Calculated properties

PET-OMAD-S (machine-learned potential) gives cubic Ni₂GaAl (Fm3̄m, No. 225) an atomic volume of 12 Å³ per atom. DFT (r2SCAN) gives tetragonal Sr₂Mg₂SiGe (P4mm, No. 99) (-0.75% uniaxial strain along [110]) an atomic volume of 26 Å³ per atom. PBEsol+U predicts that tetragonal AgCu₂VSe₄ (P4̄2m, No. 111) has a hole effective mass (harmonic mean over directions) of 0.612 mₑ. hybrid DFT (HSE06) predicts that orthorhombic Nb₃Mn (Cmmm, No. 65) has a calculated energy band gap of 0.0 eV. DFT (r2SCAN) predicts that cubic Fe (iron) (Fm3̄m, No. 225) (remark: doubtful) has a B0 of 315 GPa. In the lab, Fe (Im-3m) shows a bulk modulus of 170 GPa (isothermal). DFT (LDA) gives tetragonal MgB₂GeN₄ (I4̄2m, No. 121) (remark: doubtful) an electron effective mass m* of 0.69 mₑ. PBEsol+D3(BJ) predicts that tetragonal Al₃AsSb₂ (I4̄m2, No. 119) (-1.5% uniaxial strain along [001]) has an E_strain of 1.012 meV/atom and a uniaxial tensile stress (negative in compression) of -0.808 GPa. DD-RSH-CAM predicts that rhombohedral ZnIn2S4 (R3m) (+1.5% biaxial strain in the (0001) plane, other dimensions held) has a calculated direct gap Eg,dir of 1.453 eV. As measured, ZnIn2S4 (R3m) has an optical gap of 2.99 eV (from a fit that assumes a direct allowed transition, at 91 K, by optical absorption, on a single crystal). DFT (PBEsol) predicts that tetragonal ScPt₂Cu (I4/mmm, No. 139) has a formation enthalpy of -0.9 eV atom⁻¹. r2SCAN+rVV10 gives cubic Ni₇Cu (Fm3̄m, No. 225) (on the lattice of Pd7Cu) (remark: doubtful) a DOS near EF (about ±0.2 eV) of 1.459 states/eV per atom. hybrid DFT (HSE06) predicts that cubic CdYAuGa (F4̄3m, No. 216) has a B0 of 80 GPa. hybrid DFT (HSE06) predicts that MgCdHg2Se4 (Pm) has a lowest Γ-point phonon frequency excluding acoustic modes (imaginary reported as negative) of 23.44 cm⁻¹. hybrid DFT (HSE06) predicts that tetragonal Cu₄S₃O (I4̄2m, No. 121) (at 7.5 GPa) has a calculated energy band gap of 0.0 eV. PET-OMat-S (machine-learned potential) predicts that monoclinic Hf₂Ti₂CN (Pm, No. 6) has an atomic volume of 14 Å³ per atom. HISS predicts that rhombohedral Nb₂Ti₃Ir (R3̄m, No. 166) has an atomic volume of 17 Å³ per atom. TASK predicts that Al4SiC4 (P63mc) (+0.75% uniaxial strain along [11-20]) has a calculated energy band gap of 1.7 eV. As measured, unstrained Al4SiC4 (hexagonal wurtzite-type Al4SiC4, P63mc) has a band gap of 2.5 eV (phase modulated spectroscopic ellipsometry).